Computed values

r²SCAN gives intermetallic YNiZn4 [Cccm, no. 66] a bulk modulus of 104 GPa.
r2SCAN+U predicts that the lutetium cobalt oxide LuCoO3 [P6_3cm, no. 185] has a volume of 11.7 Å³ per atom. Measurements on LuCoO3 (Pnma) find a volume of 10.01 Å³/atom (diffraction).
r2SCAN+rVV10 predicts that 3R graphite (C) (without spin polarization) has a volume of 8.7 Å³ per atom. Experimentally, C (R-3m) has a volume of 8.74 Å³/atom (diffraction).
r2SCAN+U predicts that the copper beryllium oxide CuBeO2 [P4_2/mmc, no. 131] has a shear modulus of 68 GPa and a Young's modulus of 182 GPa.